At the DFT-r2SCAN level, EuLi2SiTe4 in I-42m shows an average volume per atom of 29.6 Å³/atom.
According to r2SCAN+rVV10, SiTe2 in C2/c has an average volume per atom of 32.8 Å³/atom.
According to r2SCAN+U, CrTiO4 in I41/amd has an average volume per atom of 8.9 Å³/atom.
According to r2SCAN+U, CuLa3O6 in P2/m has an average volume per atom of 14.9 Å³/atom.
At the DFT-HSE06 level, Cu2HgIn2S5 in C2221 shows an average volume per atom of 22.4 Å³/atom.
As measured, HgTh2 (I4/mcm) has a volume of 29.13 Å³/atom (diffraction). At the r2SCAN+rVV10 level, HgTh2 in I4/mcm shows an average volume per atom of 29.3 Å³/atom.
When GeO8Zr3 (I-42m) is measured, the volume is 10.91 Å³/atom (diffraction). According to PBE0, GeO8Zr3 in I-42m has an average volume per atom of 10.9 Å³/atom.
According to HSE06+D3, InS3Sb in Pnma has an average volume per atom of 22.5 Å³/atom.
At the r2SCAN+rVV10 level, YCuTe2 in P2/m shows an average volume per atom of 27.6 Å³/atom.
According to DFT-r2SCAN, CeCs2O3 in Cmc21 has an average volume per atom of 24.1 Å³/atom.
According to r2SCAN+U+rVV10, Nb3O6Ti in R-3 has an average volume per atom of 13.0 Å³/atom.
As measured, Mg2Sn (Fm-3m) has a volume of 25.80 Å³/atom (diffraction). At the DFT-r2SCAN level, antifluorite Mg2Sn shows an average volume per atom of 25.6 Å³/atom.
According to DFT-r2SCAN, Y3Pd2In3 in P-62m has an average volume per atom of 23.4 Å³/atom.
According to DFT-r2SCAN, VOs in Pm-3m has an average volume per atom of 13.6 Å³/atom.
According to r2SCAN+U, I2MnO6 in P21 has an average volume per atom of 15.5 Å³/atom.
According to DFT-r2SCAN, Ni3Si5Tb2 in Ibam has an average volume per atom of 14.9 Å³/atom.
In experiments on AsKSn (P63mc), the volume is 31.13 Å³/atom (diffraction). At the r2SCAN+rVV10 level, AsKSn in P63mc shows an average volume per atom of 31.0 Å³/atom.
Experimentally, BaCuBi (P63/mmc) has a volume of 30.43 Å³/atom (diffraction). According to DFT-PBEsol, BaCuBi in P63/mmc has an average volume per atom of 29.6 Å³/atom.
At the DFT-r2SCAN level, Al3Fe7 in C2/m shows an average volume per atom of 12.3 Å³/atom.
According to DFT-r2SCAN, scheelite-type NaO4Tc in I41/a has an average volume per atom of 13.7 Å³/atom.
At the DFT-r2SCAN level, InPt2Y in P63/mmc shows an average volume per atom of 20.2 Å³/atom.
According to r2SCAN+rVV10, Al4P6S18 in C2 has an average volume per atom of 20.4 Å³/atom.
According to r2SCAN+rVV10, HgCd2S3 in Cmc21 has an average volume per atom of 25.2 Å³/atom.
According to r2SCAN+U, FeKMo2O8 in P-3m1 has an average volume per atom of 16.5 Å³/atom.